We ran HSE06 on CoPt₂NiSi₂ (No. 160) (+1.5% biaxial strain parallel to (0001), zero out-of-plane strain) and found that its calculated E_gap is 0.00 eV.
When MgNi₃B (No. 221) is calculated with LAK, the calculated E_gap is 0.00 eV.
We ran LDA on BC8 Si (at 8 GPa) and found that its calculated E_gap is 0.00 eV. Measurements on Si (Ia-3) at ambient pressure find a band gap of 0.03 eV (far-infrared transmission).
We ran v2-sregTM on Mo₂RuRh₃Si₂ (No. 107) (under uniaxial strain of -2.4% in the [110] direction) and found that its calculated E_gap is 0.00 eV.
When Nb₃VNi₄ (No. 107) is calculated with PBEsol, the calculated E_gap is 0.00 eV.
We ran HSE06 on ordered Hf₀.₅Ti₀.₅Al (No. 123) (sheared by +1.5% between the [001] and [110] axes) and found that its calculated E_gap is 0.00 eV.
We ran RS-DDH on GaAsO₃ (No. 160) and found that its calculated E_gap is 5.26 eV.
We ran PBEsol on Sr2Pd3 (Immm) and found that its calculated E_gap is 0.00 eV.